First-principles data

* ScAgSe<sub>2</sub> in P2<sub>1</sub>/m, monoclinic: r²SCAN volume 26.2 Å³ per atom
* ordered Cs<sub>0.25</sub>K<sub>0.75</sub>Sn in Cmcm, orthorhombic: r²SCAN volume 53.3 Å³ per atom
* ZrNi4Al8 in I4/mmm: r²SCAN volume 13.7 Å³ per atom
* IrW in Cmcm, orthorhombic: GGA-PBE volume 15.5 Å³ per atom [measured: IrW (Pmma): volume = 14.78 Å³/atom (diffraction)]
* ordered SmMg5.5Zn1.5 in P4/mmm, #123: r²SCAN volume 22.0 Å³ per atom
* NpAs2 in P4/nmm: r²SCAN volume 21.9 Å³ per atom [measured: volume = 20.95 Å³/atom (diffraction)]
* TiMnI<sub>2</sub>Cl<sub>2</sub> in P-3m1, trigonal: r2SCAN+U+rVV10 volume 28.3 Å³ per atom
* CaC<sub>2</sub> in I4/mmm, tetragonal: r²SCAN volume 15.9 Å³ per atom [measured: CaC2 (P-1): volume = 16.32 Å³/atom (diffraction)]
* Cr<sub>3</sub>F<sub>7</sub> in P-1, triclinic: r2SCAN+U volume 12.9 Å³ per atom
* Sb<sub>2</sub>Se<sub>2</sub>S in P2<sub>1</sub>/m, monoclinic: r²SCAN volume 28.4 Å³ per atom
* ZnLi<sub>2</sub>GeS<sub>4</sub> in Pc, monoclinic: r2SCAN+rVV10 volume 19.8 Å³ per atom [measured: volume = 19.84 Å³/atom (296 K, diffraction)]
* TmFe4Ge2 in P42/mnm: r²SCAN volume 14.9 Å³ per atom
* Pb<sub>2</sub>Be<sub>4</sub>Ir<sub>9</sub>La<sub>2</sub> in P6/mmm, hexagonal: r²SCAN volume 17.6 Å³ per atom
* Ag2Ta4O11 in C2: r²SCAN volume 12.2 Å³ per atom
* ordered Ga<sub>0.5</sub>Al<sub>0.5</sub>N in Pmc2<sub>1</sub>, orthorhombic: GGA-PBE volume 11.2 Å³ per atom
* SiO<sub>5</sub>S in I2<sub>1</sub>2<sub>1</sub>2<sub>1</sub>, orthorhombic: r²SCAN volume 16.9 Å³ per atom
* Fe<sub>2</sub>KP<sub>2</sub> in I4/mmm, tetragonal: r²SCAN volume 19.6 Å³ per atom
* Cd<sub>3</sub>Tl<sub>2</sub>PoTe<sub>3</sub> in P2<sub>1</sub>/m, monoclinic: r2SCAN+rVV10 volume 34.6 Å³ per atom
* In<sub>2</sub>BeAt<sub>4</sub> in Fd-3m, cubic: r2SCAN+rVV10 volume 40.5 Å³ per atom
* HgPdLa in P-62m, hexagonal: r²SCAN volume 23.8 Å³ per atom
* AuBr in P4<sub>2</sub>/ncm, tetragonal: r²SCAN volume 29.3 Å³ per atom [measured: volume = 28.02 Å³/atom (diffraction)]
* NiFe in Pnma, orthorhombic: GGA-PBE volume 11.3 Å³ per atom [measured: NiFe (P4/mmm): volume = 11.49 Å³/atom (diffraction)]
* Li<sub>5</sub>CSe<sub>2</sub> in C2/m, monoclinic: GGA-PBEsol volume 16.1 Å³ per atom
* C15 Laves phase Ir<sub>2</sub>Ce: r²SCAN volume 18.2 Å³ per atom